{"formula": "HfZrGe₂O₈", "sg": "Cmmm, no. 65", "xc": "PBEsol", "V/N [Å^3/atom]": 11.1}
{"formula": "CaLiScIn", "sg": "F4̄3m, no. 216", "xc": "PBEsol", "formation energy per atom [eV per atom]": -0.25}
{"formula": "Zn₅S₃SeTe", "sg": "R3m, no. 160", "case": "ε_biax = +1.5% in the (101̄0) plane", "xc": "LDA", "ΔE vs. the undeformed cell [meV atom⁻¹]": 3.852, "mean in-plane stress σ∥ (positive = tensile) [GPa]": 1.907}
{"formula": "NbNiCu₂", "sg": "Pmmn, no. 59", "xc": "HSEsol", "mean density of states in a window of roughly ±0.2 eV centred on EF [states/eV per atom]": 0.422}
{"formula": "MgSc₂N", "sg": "R3̄m, no. 166", "xc": "PBEsol", "mean density of states in a window of roughly ±0.2 eV centred on EF [states/eV per atom]": 0.698, "avg. Fermi velocity vF [10⁵ m/s]": 2.631, "G_VRH [GPa]": 54.09, "isotropic Young's modulus in the Voigt–Reuss–Hill (VRH) scheme [GPa]": 132.2, "second-order elastic constant C11 [GPa]": 193.9, "second-order elastic constant C12 [GPa]": 46.04}
{"formula": "BAlIn2N3P", "sg": "Amm2", "xc": "r²SCAN", "density [g/cc]": 5.295, "average nearest-neighbour interatomic distance [angstrom]": 1.872, "lattice parameter a [angstrom]": 3.342, "lattice parameter b [angstrom]": 6.495, "c-axis length [angstrom]": 9.836, "average nearest-neighbor distance around Al (CN = 3) [angstrom]": 1.971}
{"formula": "double perovskite Ba₂ScNbO₆", "sg": "Fm3̄m, no. 225", "case": "at a pressure of 16 GPa", "xc": "PET-OMat-S (machine-learned potential)", "mean phonon thermal conductivity κph at a temperature of 300 K [W/(m K)]": 9.152, "average κL at room temperature (isotopically pure) [W/(m K)]": 9.183}
{"formula": "Ba₂Mn₂FeCoP₄", "sg": "C222, no. 21", "case": "at a pressure of 6 GPa", "xc": "r²SCAN", "distance from Co to its farthest first-shell neighbor [angstrom]": 2.187, "volume strain εV [%]": -5.597}
{"formula": "AgAsO₃", "sg": "C2/m, no. 12", "xc": "r2SCAN+D4", "V/N [Å^3/atom]": 12.0, "lab value": "AgAsO3 (Pca21): volume = 13.57 Å³/atom (diffraction)"}
{"formula": "N2S3O", "sg": "Cc", "case": "at 2 GPa", "xc": "MACE-MPA-0+D3(BJ) (machine-learned potential)", "remark": "doubtful: it relaxed to a cell whose proportions differ from the given one's by over 8%", "frequency of the lowest Γ-point optical mode (negative values denote imaginary frequencies) [1/cm]": 23.23}
{"formula": "MoPAs", "sg": "Cmc21", "xc": "MACE-MPA-0 (machine-learned potential)", "remark": "without LO-TO splitting", "highest-frequency Γ mode without LO–TO splitting [1/cm]": 370}
{"formula": "Bi₂OS₂", "sg": "P4/nmm, no. 129", "case": "(001) biaxial strain, ε∥ = +3%, ε⊥ = 0", "xc": "HSE06+D3", "average nearest-neighbour interatomic distance [angstrom]": 2.516, "shortest center-to-vertex distance in the O coordination polyhedron [angstrom]": 2.358, "distance from O to its farthest first-shell neighbor [angstrom]": 2.358}